DFT results

GGA-PBE predicts that KB$_2$C$_6$ (Amm2) (+1.5% uniaxial strain along [010]) has a maximum first-shell bond length around boron of 1.541 Å and an average lateral strain of -0.204 %. r²SCAN predicts that LaTi$_2$SbO$_6$ (Cm) (remark: doubtful: it includes the strain energy of another functional's geometry) has a heat of formation of -2.85 eV per atom. PET-MAD-S 1.6 (machine-learned potential) gives cubic NbN (on the lattice of ZrN) a bulk modulus K of 211 GPa. In the lab, NbN (Fm-3m) shows a bulk modulus of 319 GPa (on a polycrystal). PBE+D3(BJ) predicts that ScBi$_2$SbSe$_6$ (R3m) has a reciprocal of the direction-averaged inverse hole effective mass of 0.282 m₀. optB88-vdW gives Pd8In2Se (P4/mmm) a density of states within about 0.4 eV of the Fermi energy of 0.345 states/eV per atom. PBE+D3(BJ) gives SnCuO2 (P4mm) a density of states within about 0.2 eV of the Fermi energy of 0.439 states/eV per atom, a ⟨v$_F$⟩ of 3.261 10⁵ m/s, a Hill-averaged shear modulus G$_H$ of 16.30 GPa, an E$_{VRH}$ of 42.81 GPa, a single-crystal elastic constant C11 of 142.9 GPa and a single-crystal elastic constant C12 of 86.91 GPa. PET-OMAD-S+D3(BJ) (machine-learned potential) gives wurtzite GaSb (P63mc) (+1% biaxial strain in the (0001) plane) (remark: without LO-TO splitting) a highest-frequency Γ mode without LO–TO splitting of 220 1/cm. In experiments on unstrained GaSb (zinc blende, F-43m), the highest zone-centre phonon is 225.6 cm⁻¹ (Raman scattering). GGA-PBE gives Ge3Si2C (Imm2) a density of states within about 0.2 eV of the Fermi energy of 0.051 states/eV per atom. GGA-PBE gives Mg14AlSb (P-6m2) an atomic volume of 22.5 Å³ per atom. GGA-PBEsol gives FeVO$_4$ (Immm) a density of states within about 0.4 eV of the Fermi energy of 0.711 states/eV per atom and a largest atomic spin magnetic moment of 1.627 μ_B. In experiments on FeVO4 (P-1), the ordered moment is 4.51 μB (for Fe, the largest of three sites, along the ellipse's major axis, at 2 K, by neutron diffraction). PW91 gives PdCuPtSn (F-43m) a density of states within about 0.2 eV of the Fermi energy of 0.413 states/eV per atom and a ⟨v$_F$⟩ of 8.489 10⁵ m/s. GGA-PBE gives BiRuO3 (R3m) a theoretical density of 8.902 g cm⁻³, a mean nearest-neighbour distance of 2.066 Å, an a-axis length of 5.787 Å, a cell length c of 6.909 Å and an average distance from the Ru site to its 6 nearest neighbors of 2.049 Å.